DFT results

Compound, Space group, System, Method, Remark, Result, experiment
orthorhombic CoNi₃Cu₂, "Pmn2₁, #31", "(100) surface plane, 6.2 Å film", HSE, -, net magnetic moment 0.74 μB/atom, -
monoclinic Lu₂Si₂O₇, "C2/m, #12", "Bi substituting for Si, 1 in 8", GGA-PBEsol, -, computed widest gap near the Fermi level 2.930 eV; computed gap between filled and empty levels 0.488 eV, "undoped Lu2Si2O7 (C2/m): optical gap = 7.15 eV (10 K, exciton peak in synchrotron VUV luminescence excitation)"
orthorhombic ZnP₂, "Pna2₁, #33", -, HSE, -, computed widest gap near the Fermi level 2.178 eV; computed gap between filled and empty levels 2.178 eV, "ZnP2 (P43212): band gap = 2.1 eV (single crystal, indirect gap)"
tetragonal PtAuCuIn, "I4̄m2, #119", "(100) surface plane, 8.0 Å film", r²SCAN, -, density of states within about 0.2 eV of the Fermi level 0.346 states/eV per atom, -
ordered W₀.₅Mo₀.₅SeTe, -, two-dimensional (2D) nanosheet, r²SCAN, -, ionization energy 5.11 eV, -
monoclinic InGa₅AlSb₇, "Cm, #8", "Sn substituting for Sb (site 4 of 7), 1 in 21", r²SCAN, -, lattice constant a 7.574 Å; lattice constant b 4.377 Å; lattice constant c 25.23 Å; mean distance from the doped site to its 4 nearest neighbours 2.664 Å; change in volume per atom -0.128 %, -
tetragonal YNb₂Pd₉, "I4/mmm, #139", "Zn substituting for Pd (site 1 of 4), 1 in 18", HSE, doubtful: it includes the strain energy of another functional's geometry, substitution energy 1.02 eV, -
monoclinic ordered In₀.₂₅Al₀.₇₅P, "Cm, #8", "(010) surface plane, 3.9 Å film", GGA-PBEsol, -, surface energy 0.71 J/m2, -
RbGeF2Cl, P21/m, "(010) surface, 9.0 Å film", r2SCAN-L, -, ionization energy 5.96 eV, -
tetragonal YRh₂Zn₂, "P4/mbm, #127", "(100) surface plane, 14.4 Å film", r2SCAN-L, -, density of states within about 0.2 eV of the Fermi level 0.412 states/eV per atom, -
Sc6GaN7, I4/mmm, "C substituting for N (site 1 of 4), 14.3% C", HSE, "doubtful: the moment doesn't fit the electron count, so bands are partly filled on this k-mesh", computed gap between filled and empty levels 0.000 eV; net spin moment of the cell 0.719 μB; largest spin moment on one atom 0.227 μB, -
orthorhombic FrY₂F₇, "Cmmm, #65", "neutral Y vacancy, 30-atom cell", r²SCAN, -, net spin moment of the cell 3 μB; largest spin moment on one atom 0.495 μB, -
cubic ordered Cd₀.₇₅Zn₀.₂₅Se, "P4̄3m, #215", "neutral Zn-on-Cd antisite defect, 32-atom cell, from the pure elements", PET-OMAD-S (machine-learned potential), -, formation energy -0.14 eV, -
monoclinic Pt₈PdAl₂, "C2/m, #12", "(001) surface plane, 17.8 Å film", r²SCAN, -, density of states within about 0.2 eV of the Fermi level 0.742 states/eV per atom, -
monoclinic ordered Hf₀.₅Ti₀.₅Se₁.₅Te₀.₅, "Pm, #6", "two-dimensional (2D) nanosheet, 1 layer", LDA, -, density of states within about 0.2 eV of the Fermi level 0.270 states/eV per atom, -
L12 TiPt₃, -, "In substituting for Ti, 1 in 8", rMS-RPBEl, doubtful: it includes the strain energy of another functional's geometry, substitution energy 1.61 eV, -
tetragonal HfPd₄Au₄, "I4/mmm, #139", "(110) surface plane, 12.2 Å film", r²SCAN, -, surface energy 1.14 J/m2, -
Sc4RuAg3, P4/mmm, "neutral Sc vacancy (13-fold site), 32-atom cell, from the pure elements", SevenNet-0 (machine-learned potential), -, formation energy 2.24 eV, -
NaCl-type HgS, -, -, GGA-PBEsol, -, reflectance at 589 nm 38.36 %; refractive index at 589 nm 4.129; refractive index at 193 nm 1.133; extinction coefficient at 193 nm 1.476, "HgS (cinnabar): refractive index = 2.905 (at 589 nm, birefringent crystal)"
monoclinic ThTlTe₂Br, "P2₁/m, #11", "(001) surface plane, 9.1 Å film", GGA-PBEsol, -, electron affinity 4.09 eV, -
hexagonal Sc₃Zr, "P6̄m2, #187", -, vdW-DF-cx, -, density of states within about 0.4 eV of the Fermi level 1.629 states/eV per atom, -
monoclinic ordered GaP₀.₁₂₅As₀.₅Sb₀.₃₇₅, "Cm, #8", "neutral Sb vacancy (site 3 of 3), 32-atom cell, from the pure elements", GGA-PBEsol, -, formation energy 2.35 eV, -
tetragonal CoPtNi₃, "I4mm, #107", "(110) surface plane, 5.5 Å film", GGA-PBEsol, -, mean distance to the nearest neighbour 2.408 Å; distance between the film's outermost nuclei 3.821 Å; shortest distance between two atoms 2.348 Å, -
orthorhombic Au₆Cu₅, "Immm, #71", "(001) surface plane, 5.9 Å film", HSEsol, doubtful, work function 4.96 eV, -